First-principles data

Compound; Symmetry; System; Functional; Remark; Result; experimental value
MgCu2-type Al2Lu; -; -; PET-OMAD-S (machine-learned potential); -; atomic volume 19 Å^3/atom; -
H2PbAlO2F3; P-1; +2.4% biaxial strain in the (001) plane; AM05; -; calculated bandgap 4.5 eV; -
B2 ScCu; Pm-3m; -; MACE-MPA-0 (machine-learned potential); -; atomic volume 17 Å^3/atom; volume 17.26 Å³/atom (diffraction)
orthorhombic perovskite barium titanium oxide; -; -; WC; doubtful; hole effective mass (harmonic mean over directions) 1.347 m₀; -
SnMgSiO5; Amm2; +1.6% uniaxial strain along [001]; HSE06; -; calculated minimum direct energy gap 4.293 eV; -
Pb3Se2Te; C2/m; +1% biaxial strain in the (001) plane; LDA; doubtful: the gap is so narrow that the bands may be crossed or inverted; calculated minimum direct energy gap 0.181 eV; -
corundum-type indium sulphide; -; -; LDA; without LO-TO splitting; highest phonon wavenumber at q = 0 (without LO–TO splitting) 345 1/cm; In2S3 (beta, I41/amd): highest zone-centre phonon 368 cm⁻¹ (300 K, Raman)
tungsten disulphide; -; sheet, +4.5% uniaxial strain along a shortest lattice vector; Stillinger-Weber (force field); without LO-TO splitting; highest phonon wavenumber at q = 0 (without LO–TO splitting) 486 1/cm; -
hexagonal close-packed palladium; -; +1% biaxial strain in the (10-10) plane; PET-OMAD-S (machine-learned potential); -; atomic volume 15 Å^3/atom; unstrained Pd (Fm-3m): volume 14.75 Å³/atom (diffraction)
Sn3Ge3As8; R3; -1% uniaxial strain along [0001]; PBE; -; "lattice constant a 12.73 Å; c 7.775 Å; ρ 5.357 g cm⁻³; mean nearest-neighbour (NN) spacing 2.544 Å; minimum distance from Ge to its nearest neighbors 2.487 Å; maximum first-shell Ge–neighbour separation r_max 2.546 Å"; -
PdCo5; R32; -1% uniaxial strain along [1-100]; PBEsol; -; "lattice constant a 4.339 Å; c 12.18 Å; ρ 9.991 g cm⁻³; mean nearest-neighbour (NN) spacing 2.470 Å; minimum distance from Co to its nearest neighbors 2.448 Å; maximum first-shell Co–neighbour separation r_max 2.550 Å"; -
Sc4AlN5; R-3m; -1% biaxial strain in the (0001) plane; PBE; -; atomic volume 11 Å^3/atom; -
Ga7InSe7S; P3m1; +0.75% shear strain between [1-100] and [0001]; LDA; -; hole effective mass (harmonic mean over directions) 0.240 m₀; -
B2 GaCo; -; +3% biaxial strain in the (110) plane; PBE; without LO-TO splitting; highest phonon wavenumber at q = 0 (without LO–TO splitting) 239 1/cm; -
ZrHfS4; -; sheet, +1.5% biaxial strain in its plane; PBEsol; -; ionization energy 6.4 eV; -
NbMo2N3; P-6; +1.5% uniaxial strain along [0001]; r2SCAN; -; atomic volume 11 Å^3/atom; -